- CuAu-ordered InGaSb$_{2}$: AM05 min. optical phonon freq. at Γ (imag. as negative) 46.01 1/cm
- TiMoHf2 (Fm-3m): PET-OMat-S (machine-learned potential) min. optical phonon freq. at Γ (imag. as negative) -54.24 1/cm
- H2PbCo2As2O10 (C2/m): LAK (remark: doubtful: it includes the strain energy of another functional's geometry) formation enthalpy -1.42 eV atom⁻¹
- hcp Ni (P6$_{3}$/mmc, hexagonal): DFT (LDA) volume 10.1 Å3/atom [experiment: Ni (Fm-3m): volume = 10.94 Å³/atom (293 K, diffraction)]
- CuGaO$_{2}$ (R3m, rhombohedral), +1% axial strain along [1$\bar{1}$00] at fixed cross-section: DFT-PBEsol mean density of states in a window of roughly ±0.2 eV centred on E$_{F}$ 0.358 states/eV per atom, mean Fermi velocity ⟨v$_{F}$⟩ 1.814 10⁵ m/s, ΔE vs. the undeformed cell 0.509 meV per atom, applied uniaxial stress (σ > 0 for tension) 1.826 GPa
- Nb3MoS4Se4 (Pm): r2SCAN+rVV10 calculated E$_{gap}$ 0.00 eV
- theta-Al$_{2}$O$_{3}$, (001)-plane biaxial strain: +1%: DFT-PBEsol ΔE vs. the undeformed cell 2.081 meV per atom, avg. in-plane stress (+ = tension) 3.858 GPa
- CrSi (P213), +1.5% uniaxial strain along [111]: DFT-PBE mean density of states in a window of roughly ±0.2 eV centred on E$_{F}$ 1.048 states/eV per atom